Computed values

Compound & Space group & Case & Method & Remark & Result & measured \\
\hline
TlCl & Pm-3m & - & r2SCANh & of the electrons alone, at long wavelengths & refractive index 2.18; birefringence 0.000 & refractive index = 2.247 (cubic, at 589 nm) \\
monazite cerium orthophosphate & - & - & r2SCAN+U, Reuss's bound at 300 K & - & bulk modulus 111 GPa & bulk modulus = 121 GPa (polycrystal) \\
DyFeO3 & Pnma & - & r2SCANh & 4f moments left out & spin moment of Fe 3.93 μB & - \\
erbium orthophosphate & #141 & - & vdW-DF2 & - & lattice constant a 6.965 Å; lattice constant c 6.131 Å & a = 6.863, c = 6.007 Å (zircon) \\
CsCl-type ammonium chloride & #215 & - & PBE & - & volume 9.8 Å³ per atom & - \\
yttrium(III) chloride & #12 & - & vdW-DF3-opt2 & - & lattice constant a 6.850 Å; lattice constant b 11.747 Å; lattice constant c 6.302 Å; cell angle β 111.22 degrees & a = 6.92, b = 11.94, c = 6.44 Å (diffraction, on the paper's own axes) \\
alpha-aluminium oxide & - & - & revPBE+D3 & - & lattice constant a 4.776 Å; lattice constant c 13.027 Å & a = 4.758 Å (sapphire) \\
orthorhombic gadolinium aluminate & - & - & rev-vdW-DF2 & - & bulk modulus 192 GPa & bulk modulus = 203 GPa \\
Ru2MnGe & Fm-3m & - & PBEsol & - & volume 13.0 Å³ per atom & - \\
orthorhombic barium bromide & - & on the r2SCAN+rVV10 structure & QSGW & - & computed band gap 7.67 eV & - \\
PdCrO2 & R-3m & - & PBE & - & lattice constant a 2.928 Å; lattice constant c 18.332 Å & a = 2.923, c = 18.093 Å (delafossite, 300 K, hexagonal setting, synchrotron X-ray powder diffraction) \\
Tl2TeI6 & #14 & on the r2SCAN+rVV10 structure & G0W0@r2SCAN, plus r2SCAN's shift by spin-orbit coupling & - & computed least direct gap 2.29 eV & optical gap = 1.47 eV (optical) \\
wurtzite cadmium selenide & #186 & - & r2SCANh & - & electronic permittivity 5.98 & electronic permittivity = 6.2 \\
PtHg & #123 & - & AM05 & - & volume 17.1 Å³ per atom & volume = 16.88 Å³/atom (diffraction) \\
NaAlGe & #129 & - & r²SCAN & - & cohesive energy 3.12 eV per atom & - \\
rock-salt lead(II) telluride & - & - & BEEF-vdW & - & elastic constant C33 96.9 GPa; elastic constant C44 13.4 GPa; elastic constant C66 13.4 GPa & C44 = 13 GPa (altaite, 298 K) \\